First-principles data

WC gives ordered Hf₀.₅Zr₀.₅N(010) surface (C2/m, no. 12) (t_film = 4.7 Å) an electronic density of states near the Fermi level (within about 0.2 eV) of 0.629 states/eV per atom.

r²SCAN predicts that CoKCl₃(10-10) surface (P6₃/mmc, no. 194) (t_film = 17.7 Å) (remark: doubtful: the reference from which the result counts may be unsound) has a surface energy per unit area of 0.02 J m⁻².

rev-vdW-DF2 predicts that Pt₇ZnSc₄ (C2, no. 5) (far configuration) (remark: doubtful: it includes the strain energy of another functional's geometry) has a pair interaction energy E_int (negative values indicate attraction) of 0.217 eV.

PBEsol+DMFT gives a neutral missing In atom (site 2 of 2) in HfIn₂MnO₆ (R3, no. 146) (calculated in a cell of 40 atoms) a largest long-lived d-shell local moment in the paramagnetic state of 4.845 μB and a largest equal-time local magnetic moment of any d shell of 4.860 μB.

DSH gives a neutral Ni antisite on the Sc site in NiScF₅ (C2/c, no. 15) (calculated in a cell of 28 atoms) (remark: not the ground state) a total magnetic moment per cell of 11 μB and a largest on-site spin moment of 2.545 μB.

MACE-MPA-0 (machine-learned potential) gives Sn₂CuPd(11-20) surface (P-3m1, no. 164) (t_film = 4.1 Å) a surface energy per unit area of 0.78 J m⁻².

HSE06 gives VRuCoGa (P4mm) an electronic density of states near the Fermi level (within about 0.2 eV) of 0.328 states/eV per atom, a spin polarization near the Fermi level of 80.54 % and a largest on-site spin moment of 1.492 μB.

HSE06 predicts that a neutral Cd antisite on the Co site in CoCdC₂O₆ (R-3, no. 148) (calculated in a cell of 40 atoms) has a calculated energy separation between the highest filled and lowest empty states of 4.392 eV, a total magnetic moment per cell of 9 μB and a largest on-site spin moment of 2.705 μB.

HSE06 predicts that a neutral Au antisite on the In site in ordered TiPdAuIn₀.₅Al₀.₅ (P-4m2, no. 115) (supercell size: 32 atoms, reference: pure elements) (remark: doubtful: it includes the strain energy of another functional's geometry) has an E_form of 0.47 eV.

PBEsol gives a neutral As antisite on the In site (site 4 of 7) in In₇PAs₄Sb₂ (P1, no. 1) (calculated in a cell of 28 atoms) a calculated energy separation between the highest filled and lowest empty states of 0.000 eV.

MACE-MPA-0+D3(BJ) (machine-learned potential) gives NaK₂SbO₄(100) surface (I-4, no. 82) (t_film = 15.3 Å) a surface energy per unit area of 0.46 J m⁻².

optB88-vdW gives a (100) film of Ga₂Sc₄O (roughly 8 angstroms thick, using the ordered phase's crystallographic axes) a workfunction of 2.79 eV.

HSE06+D3(BJ) gives a substitutional Se impurity at the As site (site 1 of 5) in As₅Te₇I (P1, no. 1) (1 out of 10) a ΔE_sub of 0.68 eV.

HSE06 gives a neutral Mo antisite on the Ta site in MoNbTaP₃ (Amm2, no. 38) (calculated in a cell of 30 atoms) an electronic density of states near the Fermi level (within about 0.4 eV) of 0.268 states/eV per atom.

PBEsol+DMFT gives Ga₃Co₄Fe (R-3m, no. 166) a largest long-lived d-shell local moment in the paramagnetic state of 2.585 μB and a largest equal-time local magnetic moment of any d shell of 2.785 μB.

optPBE-vdW predicts that Al₃PAs₂ (C2, no. 5) has an orientationally averaged effective hole mass (harmonic average) of 0.282 m0.

HSE12s gives the (110) surface of ScAuAg (P4/mmm) (7.4 Å film) an electronic density of states near the Fermi level (within about 0.2 eV) of 0.570 states/eV per atom.

HSE06 predicts that a substitutional Se impurity at the As site (site 2 of 6) in Ga₃In₄As₆Sb (Cm, no. 8) (1 out of 18) has a calculated energy separation between the highest filled and lowest empty states of 0.000 eV.

HSE12s predicts that CrGdO₄(110) surface (I4₁/amd, no. 141) (t_film = 10.1 Å) has a largest on-site spin moment of 6.957 μB.

r²SCAN+rVV10 gives Hg4ZnSe2Te3 (R3m) (remark: doubtful: it includes the strain energy of another functional's geometry) an E_form of -0.23 eV/atom.

PBEsol predicts that a neutral missing Cl atom (site 1 of 2) in LuNa₃Cl₆ (R3, no. 146) (supercell size: 30 atoms, reference: pure elements) has an E_form of 4.55 eV.

HSE06 predicts that SnFrAs(10-10) surface (P6₃mc, no. 186) (t_film = 14.6 Å) (remark: doubtful) has a workfunction of 2.79 eV.

PBEsol predicts that NiMoP (P-62m, no. 189) has an atomic volume of 12.0 A^3/atom. When it is measured, the volume is 12.24 Å³/atom (diffraction).

LDA gives MoTa₅(010) surface (Cmmm, no. 65) (t_film = 20.8 Å) a workfunction of 4.99 eV.

r²SCAN+rVV10 gives TiHfZr7 (P-6m2) an E_form of 0.00 eV/atom.

v2-sregTM gives the (10-10) surface of YbCuBi (P63mc) (7.9 Å film) a workfunction of 4.08 eV.

HISS predicts that a neutral Ca vacancy in CaY2HfP4 (P2/m) (32-atom cell) has an electronic density of states near the Fermi level (within about 0.4 eV) of 0.219 states/eV per atom.

vdW-DF predicts that the (100) surface of CaRh2GaGe (P4/nmm) (6.2 Å film) has an electronic density of states near the Fermi level (within about 0.2 eV) of 0.443 states/eV per atom.

PBEsol gives CoRuCaAs₂ (I-4m2, no. 119) an E_form of -0.62 eV/atom.

EV93 gives ordered In₀.₆Ga₀.₄Te(100) surface (C2/m, no. 12) (t_film = 10.9 Å) a calculated band gap of 0.00 eV.

HSE12 gives a (100) film of NiRb₂H₄ (thickness ≈ 9 Å, indices referred to the ordered cell, Cl substituted for the outermost H) a calculated band gap of 3.20 eV.

PBEsol predicts that a neutral Al antisite on the Ga site in Al₂GaPt₄Y (R-3m, no. 166) (supercell size: 32 atoms, reference: pure elements) has an E_form of -0.93 eV.